Computed values

Q: What does DFT-PBEsol give for half-Heusler ErNiSb (-1.5% biaxial strain in the (001) plane)?
A: The net magnetic moment is 0.95 μB/atom.

Task: estimate the revPBE result for bcc Fe (Im-3m) (+4.5% biaxial strain in the (111) plane).
Answer: net magnetic moment 2.23 μB/atom
Measurements on unstrained Fe (Im-3m) find a saturation moment per atom of 2.22 μB (ground state).

Task: estimate the DFT-PBE result for HfCrGa4 (Pmmm).
Answer: net magnetic moment 0.56 μB/atom

Task: estimate the DFT-PBEsol result for ScNiZn2 (Fm-3m) (on the lattice of TiNiZn2).
Answer: net magnetic moment 0.00 μB/atom

Task: estimate the DFT (r2SCAN) result for Li4SbNi3O8 (R-3m).
Answer: net magnetic moment 0.31 μB/atom

Task: estimate the rev-vdW-DF2 result for CuCl2 (Pnnm) (-1% biaxial strain in the (010) plane).
Answer: net magnetic moment 0.30 μB/atom

Task: estimate the WC result for rhombohedral Cr2Se3 (R-3) (+2.4% biaxial strain in the (0001) plane, other dimensions held).
Answer: net magnetic moment 1.20 μB/atom

Task: estimate the DFT (r2SCAN) result for HgFe2As4O14 (P-1).
Answer: net magnetic moment 0.00 μB/atom

Task: estimate the hybrid DFT (HSE06) result for LaVO3 (Pm-3m) (on the lattice of NdVO3) (remark: doubtful).
Answer: net magnetic moment 0.40 μB/atom

Q: What does DFT-PBE give for VWSSe3 (P3m1) (+1% biaxial strain in the (0001) plane)?
A: The net magnetic moment is 0.15 μB/atom.

Task: estimate the DFT (LDA) result for HgMnTe2 (P-4m2) (-0.75% biaxial strain in the (001) plane).
Answer: net magnetic moment 0.00 μB/atom

Task: estimate the DFT (r2SCAN) result for K2CaCo2F8 (R-3m).
Answer: net magnetic moment 0.46 μB/atom

Q: What does PBEsol0 give for Li2FeO3 (Cmc21) (+2% biaxial strain in the (100) plane)?
A: The net magnetic moment is 0.00 μB/atom.

Q: What does DFT-PBEsol give for MnFe2Co (Cmmm) (+1.5% biaxial strain in the (100) plane)?
A: The net magnetic moment is 1.86 μB/atom.

Q: What does DFT-PBEsol give for FeZnO2 (C2/m) (on the lattice of FeNiO2)?
A: The net magnetic moment is 0.00 μB/atom.

Task: estimate the TPSS result for Pb2FeBiO6 (Fm-3m) (at 7.5 GPa) (remark: not the ground state; doubtful: the k-mesh, or the interpolation on it, may be too coarse).
Answer: net magnetic moment 0.29 μB/atom

Task: estimate the DFT-PBE result for Y2V2AlSb (Amm2) (remark: not the ground state).
Answer: net magnetic moment 0.58 μB/atom

Task: estimate the DFT-PBE result for Co3NiHf4 (Im-3m).
Answer: net magnetic moment 0.30 μB/atom

Q: What does vdW-DF-C09 give for a 2D sheet of VOCl (-2% biaxial strain in its plane)?
A: The net magnetic moment is 0.67 μB/atom.

Q: What does DFT (r2SCAN) give for Ca3BiCoO6 (R-3c)?
A: The net magnetic moment is 0.00 μB/atom.

Task: estimate the PBE+U result for perovskite RbMnF3 (Pm-3m) (-4.5% biaxial strain in the (001) plane, other dimensions held).
Answer: net magnetic moment 0.00 μB/atom

Task: estimate the PBE+U result for Cu2CrP2O8 (P-1).
Answer: net magnetic moment 0.00 μB/atom

Task: estimate the DFT (LDA) result for CoNiSi (F-43m) (on the lattice of PtNiSi).
Answer: net magnetic moment 0.55 μB/atom

Q: What does DFT (LDA) give for MnTi2PbO6 (R3)?
A: The net magnetic moment is 0.50 μB/atom.

Task: estimate the DFT-PBE result for LiCrAsCl (P3m1).
Answer: net magnetic moment 0.75 μB/atom

Task: estimate the DFT (r2SCAN) result for VSnPtSe6 (P3m1) (+2% biaxial strain in the (0001) plane).
Answer: net magnetic moment 0.15 μB/atom

Q: What does SCAN give for Fe6GaAs (P-6m2) (spins ferromagnetic)?
A: The net magnetic moment is 1.91 μB/atom.

Q: What does PBE+U give for K2Ti7Cr2O19 (C2/m)?
A: The net magnetic moment is 0.13 μB/atom.

Q: What does PBE+D3(BJ) give for VSnS4 (P-3m1) (-0.5% uniaxial strain along [1-100])?
A: The net magnetic moment is 0.17 μB/atom.

Q: What does rev-vdW-DF2 give for FeNbSe4 (P-6m2) (-2.4% biaxial strain in the (0001) plane)?
A: The net magnetic moment is 0.25 μB/atom.

Task: estimate the PBE+D3(BJ) result for Mn2SSe (P4mm).
Answer: net magnetic moment 0.68 μB/atom

Task: estimate the DFT (r2SCAN) result for L10 NiFe (started as P4/mmm).
Answer: net magnetic moment 1.76 μB/atom
Experiment gives Fe0.5Ni0.5 (alloy, Fm-3m) a saturation moment per atom of 1.65 μB (magnetisation).